Calculated properties

We ran PBEsol on Ba8Sn3GeP8 in P1 (-0.8% biaxial strain in the (001) plane) and found that its cell volume per atom is 30 A^3/atom.
We ran PBEsol on Ag4CuNiSn2 in Pm (+1% uniaxial strain along [100]) and found that its cell volume per atom is 17 A^3/atom.
When CO2 in Pbcn (at 2 GPa) is calculated with r2SCAN+D3(BJ) (remark: without LO-TO splitting), the ω_max(Γ) is 2414 cm-1. Measurements on CO2 (alpha-CO2 (cubic), Pa-3) find a highest zone-centre phonon of 2344 cm⁻¹ (film, 65 K, infrared transmission spectroscopy).
When Ta2Nb3Ti2 in R-3m (in the unit cell of Ta2W3Ti2) is calculated with PBEsol, the average DOS within approximately ±0.2 eV of the Fermi level is 1.598 states/eV per atom.
We ran LDA on RhPtAgAl in F-43m and found that its cell volume per atom is 15 A^3/atom.
When C22H10Cl4N2 in P-1 (at 1 GPa) is calculated with HSE06+D3(BJ) (remark: doubtful), the harmonic mean of the directional hole effective masses is 2.187 mₑ.
When ordered Cd0.75Zn0.25Te in P-43m is calculated with LDA, the harmonic mean of the directional hole effective masses is 0.128 mₑ.
When MnNi7 in Fm-3m is calculated with OFR2, the net spin moment is 1.0 μB per atom.
When SrIn6Zn4 in P-6m2 is calculated with PBEsol, the lowest Γ-point phonon frequency excluding acoustic modes (imaginary reported as negative) is 38.99 cm-1.
We ran PET-OMat-S+D3(BJ) (machine-learned potential) on C2H8N4O3 in P2_1/c (under 2 GPa) and found that its cell volume per atom is 8 A^3/atom. In experiments on C2H8N4O3 (P21/c) at ambient pressure, the volume is 8.65 Å³/atom (293 K, diffraction).
When W3MnSe8 in R-3m is calculated with OFR2, the calculated band gap is 0.0 eV.
We ran B3PW91 on CdZrO3 in Pnma and found that its calculated band gap is 4.5 eV.
When Sr2Pt4AgBi3 in P-4m2 is calculated with N12, the cell volume per atom is 24 A^3/atom.
We ran GW (G₀W₀@r2SCAN) on CsAuSe2 in P4/mbm (under 0.5 GPa) and found that its calculated direct band gap is 2.590 eV.
When ordered Pd2Ge0.5Si0.5 in P4/mmm is calculated with PET-OMat-S (machine-learned potential), the isotropic shear modulus μ (Hill approximation) is 40.62 GPa, the Young's modulus (Voigt–Reuss–Hill average) is 111.1 GPa, the elastic stiffness constant C11 is 182.6 GPa, the elastic stiffness constant C12 is 128.1 GPa, the elastic stiffness constant C13 is 120.6 GPa and the elastic stiffness constant C33 is 163.0 GPa.
When Ag2MnGaSe4 in Fmm2 is calculated with PBEsol, the cell volume per atom is 24 A^3/atom.
We ran LDA on Cu2MgGeTe4 in I-4 (remark: doubtful: it includes the strain energy of another functional's geometry) and found that its heat of formation is -0.1 eV per atom.
We ran r2SCAN on SrTaNO2 in Pmc21 and found that its m_e* is 0.61 mₑ.
We ran HSE06 on BeCu3Te4 in P-43m and found that its lowest Γ-point phonon frequency excluding acoustic modes (imaginary reported as negative) is 63.29 cm-1.
When GaAlBP3 in Imm2 (on the lattice of InAlBP3) is calculated with r2SCAN, the calculated direct band gap is 1.343 eV.
We ran HSE06 on CsCrTe2 in R3m (under 0.5 GPa) and found that its net spin moment is 0.8 μB per atom.
We ran PBEsol on ordered K0.75Na0.25NbO3 in Im-3m and found that its heat of formation is -2.6 eV per atom.
We ran LDA on TaFe4Zn in F-43m and found that its net spin moment is 0.8 μB per atom.
We ran r2SCAN on ScNbP2 in P4/mmm and found that its density is 4.827 g cm⁻³, its mean nearest-neighbor separation is 2.576 Å, its unit cell dimension a is 3.653 Å, its lattice parameter c is 5.153 Å and its ⟨d_NN⟩ (Nb site, 6-fold coordination) is 2.581 Å.